Simulation summary

- L1₁-ordered PtCu, +1.5% uniaxial strain along [0001]: EAM (force field) (remark: without LO-TO splitting) top zone-centre optical mode 234 cm^-1
- NbO (niobium monoxide) (Pm-3m): DFT-PBEsol mean atomic volume 12.3 Å³ per atom; vs measured: volume = 12.44 Å³/atom (diffraction)
- Ca2ZnN2 (I4/mmm), at 16 GPa: DFT-PBEsol mean atomic volume 13.6 Å³ per atom; vs measured: Ca2ZnN2 (I4/mmm) at ambient pressure: volume = 16.26 Å³/atom (diffraction)
- w-BN (P63mc), -1% biaxial strain in the (10-10) plane: DFT-PBEsol ΔE vs. the undeformed cell 4.104 meV/atom, ⟨σ∥⟩ (tension positive) -10.86 GPa
- beta-PbO2 (P42/mnm), at 3 GPa: MACE-MPA-0 (machine-learned potential) mean atomic volume 14.5 Å³ per atom; vs measured: PbO2 (P42/mnm) at ambient pressure: volume = 13.88 Å³/atom (diffraction)
- Mo2PtCu (P4mm): DFT-PBEsol mean atomic volume 14.4 Å³ per atom
- CrB-type CaSi (Cmcm): DFT (LDA) (remark: doubtful) ⟨vF⟩ 3.433 10⁵ m/s
- B2 CoGa (Pm-3m), on the lattice of CoAl: DFT-PBEsol total magnetic moment per atom 0.00 μB per atom
- rocksalt strontium sulfide (Fm-3m): PBE+D3(BJ) orientationally averaged effective hole mass (harmonic average) 0.532 m_e
- ZrW2 (Fd-3m): DFT-r2SCAN mean atomic volume 18.5 Å³ per atom; vs measured: volume = 18.51 Å³/atom (diffraction)
- omega-phase titanium, -1.5% biaxial strain in the (0001) plane, other dimensions held: GFN1-xTB (tight binding) softest optical mode frequency at q = 0 (negative if unstable) -66.07 cm^-1
- MgBe2P2 (P-3m1): DFT-r2SCAN lattice constant a 3.644 angstrom, cell length c 6.197 angstrom, calculated density 2.430 g/cc, ⟨dNN⟩ 2.300 angstrom; vs measured: a = 3.65, c = 6.222 Å (Guinier X-ray powder diffraction)
- SrSi2 (strontium disilicide) (P6/mmm): DFT-PBEsol (remark: without LO-TO splitting) top zone-centre optical mode 417 cm^-1
- GeC (germanium carbide) (R-3m), -1.2% uniaxial strain along [0001]: DFT-PBEsol orientationally averaged effective hole mass (harmonic average) 0.308 m_e, GH 135.7 GPa, modulus of elasticity (Hill average) 322.3 GPa, elastic stiffness constant C11 387.3 GPa, elastic stiffness constant C12 71.76 GPa
- zincblende boron phosphide: PET-MAD-S 1.6 (machine-learned potential) mean atomic volume 11.7 Å³ per atom; vs measured: volume = 11.68 Å³/atom (diffraction)
- TiNb2Ru3 (P4/mmm): WC+SOC DOS within ~0.2 eV of EF 0.971 states/eV per atom
- RuPtAgGa (F-43m): DFT-PBEsol bulk modulus 208 GPa
- dolomite CaMgC2O6 (R-3), -1% biaxial strain in the (0001) plane: DFT-PBEsol (remark: without LO-TO splitting) top zone-centre optical mode 1449 cm^-1; vs measured: unstrained CaMgC2O6 (R-3): highest zone-centre phonon = 1441 cm⁻¹ (295 K, Raman)
- antifluorite sodium selenide (Fm-3m): DFT-PBEsol polycrystalline Poisson's ratio ν (Hill average) 0.249, longitudinal wave speed cL in a polycrystal 4.136 km/s, polycrystalline shear wave velocity 2.391 km/s, Debye temperature from elastic constants 266.9 K
- NbSiAs (P4/nmm), -1.2% biaxial strain in the (001) plane: DFT-PBEsol mean atomic volume 15.6 Å³ per atom; vs measured: unstrained NbSiAs (P4/nmm): volume = 16.04 Å³/atom (diffraction)
- In2PSb (P3m1): DFT-PBEsol Debye temperature from elastic constants 223.6 K
- AlIrAgCu (P3m1): DFT-PBEsol Debye temperature from elastic constants 341.7 K
- Ag (Fm-3m), -2% biaxial strain in the (001) plane: PW91 ρ0λ within the basal plane 8.336 10⁻¹⁶ Ω m², ρλ along the c-axis 8.253 10⁻¹⁶ Ω m²
- YB2 (yttrium diboride) (I4/mmm): DFT-PBEsol DOS within ~0.2 eV of EF 0.562 states/eV per atom, ⟨vF⟩ 5.379 10⁵ m/s, ħω_p (directional average) 5.554 eV, in-plane Drude plasma frequency 4.764 eV, ωp ∥ c 6.865 eV, ρ × λ (directional average) 9.348 10⁻¹⁶ Ω m²
- m-lanthanum niobate, at 12 GPa: DFT-PBEsol Debye temperature from elastic constants 470.6 K
- InCu2Sn (P-6m2): DFT-PBEsol mean atomic volume 18.1 Å³ per atom
- Al3P2Sb (I-4m2), -0.8% biaxial strain in the (001) plane: PET-OMat-S+D3(BJ) (machine-learned potential) mean atomic volume 22.7 Å³ per atom
- hexagonal magnesium diboride, at 10 GPa: DFT (LDA) softest optical mode frequency at q = 0 (negative if unstable) 386.1 cm^-1
- Ti3Mo3Al2 (R32): DFT-PBEsol (remark: doubtful) room-temperature resistivity 203.9 μΩ·cm
- half-Heusler HfPtGe (F-43m), +2.4% uniaxial strain along [001]: PBEsol on HSE06 bands with spin–orbit coupling directionally averaged electron mobility at room temperature 66.59 cm²/(V s), μn (∥ stress, 300 K) 75.97 cm²/(V s), mean electron mobility transverse to the applied stress at room temperature 61.90 cm²/(V s), one-third of the trace of the hole mobility tensor at room temperature 265.8 cm²/(V s), 300 K mobility of holes in the loading direction 236.0 cm²/(V s), average hole mobility perpendicular to the stress at room temperature 280.6 cm²/(V s)
- Pb2CdSTe2 (P-3m1): DFT-HSE06 calculated minimum vertical band gap 1.182 eV
- beta-MoB2 (R-3m): DFT-PBEsol DOS within ~0.2 eV of EF 0.307 states/eV per atom, ħω_p (directional average) 6.234 eV, in-plane Drude plasma frequency 5.521 eV, ωp ∥ c 7.460 eV, ρ × λ (directional average) 8.720 10⁻¹⁶ Ω m², ρ0λ within the basal plane 10.30 10⁻¹⁶ Ω m²